First-principles data

Within r2SCAN+rVV10, KSc21Te32 in P2/m is found to have an incompressibility of 21 GPa.
MnPt in P4/mmm was studied in r2SCAN, where its incompressibility equals 182 GPa.
Within r2SCAN, HfCoGa<sub>5</sub> in P4/mmm is found to have an incompressibility of 122 GPa.
Within r2SCAN, Ge<sub>7</sub>Si in R3m is found to have an incompressibility of 75 GPa.
bismuth arsenate in P2<sub>1</sub>/m was studied in PBEsol, where its incompressibility equals 47 GPa.
LiAgSiS3 in C2221 was studied in r2SCAN, where its incompressibility equals 50 GPa.
Within r2SCAN, RbSc2Hf5N8 in P63/mmc is found to have an incompressibility of 193 GPa.
Within r2SCAN, Si3N4 in C2/m is found to have an incompressibility of 127 GPa. As measured, Si3N4 (P63/m) has a bulk modulus of 270 GPa (equation of state).
CdAl<sub>2</sub>GeAs<sub>4</sub> in I-42m was studied in r2SCAN+rVV10, where its incompressibility equals 71 GPa.
HfPt7 in Fm-3m was studied in r2SCAN, where its incompressibility equals 256 GPa.
Within r2SCAN, portlandite calcium hydroxide is found to have an incompressibility of 38 GPa. Experiment gives Ca(OH)2 (P-3m1) a bulk modulus of 39.6 GPa (trigonal portlandite (brucite group), single crystal, Brillouin spectroscopy).
Within r2SCAN, CoMn<sub>2</sub>Rh<sub>3</sub>O<sub>8</sub> in R-3m is found to have an incompressibility of 191 GPa.
Within r2SCAN, Ba3SrGe2 in Pmc21 is found to have an incompressibility of 26 GPa.
Within r2SCAN, Sc3HfC2 in R-3m is found to have an incompressibility of 102 GPa.
NaLaTi<sub>2</sub>Bi<sub>2</sub>O<sub>2</sub> in P4/nmm was studied in r2SCAN+rVV10, where its incompressibility equals 68 GPa.
CaHf<sub>12</sub>PbGe<sub>4</sub>C<sub>6</sub> in P-6 was studied in r2SCAN, where its incompressibility equals 137 GPa.
Within r2SCAN+rVV10, PdAlF<sub>7</sub> in P2<sub>1</sub>/c is found to have an incompressibility of 39 GPa.
Within r2SCAN, FeCo<sub>2</sub>Ni<sub>2</sub> in P4/mmm is found to have an incompressibility of 208 GPa.
Within r2SCAN, La<sub>3</sub>N<sub>4</sub>H<sub>3</sub> in R3m is found to have an incompressibility of 93 GPa.
Within r2SCAN, Ag<sub>2</sub>CdGeS<sub>4</sub> in Pna2<sub>1</sub> is found to have an incompressibility of 59 GPa.
Within r2SCAN, Hf<sub>10</sub>C<sub>6</sub>As<sub>5</sub> in P2/m is found to have an incompressibility of 156 GPa.
LiB<sub>4</sub>N<sub>4</sub> in C2/m was studied in r2SCAN+rVV10, where its incompressibility equals 105 GPa.
La2TaRu3 in R-3m was studied in r2SCAN+rVV10, where its incompressibility equals 134 GPa.
CsAuSn15Te15 in P1 was studied in r2SCAN+rVV10, where its incompressibility equals 31 GPa.
Within r2SCAN+U, YNiSb2 in P4/nmm is found to have an incompressibility of 80 GPa.
Within r2SCAN, Ta<sub>2</sub>MoC<sub>3</sub> in Immm is found to have an incompressibility of 339 GPa.
In<sub>24</sub>GeBi<sub>22</sub>Te in P-4m2 was studied in r2SCAN+rVV10, where its incompressibility equals 39 GPa.
Within r2SCAN+D4, Pt<sub>3</sub>Bi<sub>4</sub> in P-3m1 is found to have an incompressibility of 78 GPa.
Within r2SCAN, Hf<sub>4</sub>Zr<sub>2</sub>SiN<sub>8</sub> in I4/mmm is found to have an incompressibility of 255 GPa.
Ti<sub>10</sub>C<sub>9</sub>N in P4/m was studied in r2SCAN, where its incompressibility equals 268 GPa.
BiAl(AsO3)(BO3) in #1 was studied in r2SCAN, where its incompressibility equals 29 GPa.
Within r2SCAN, LaSmGaAlO<sub>6</sub> in Pc is found to have an incompressibility of 191 GPa.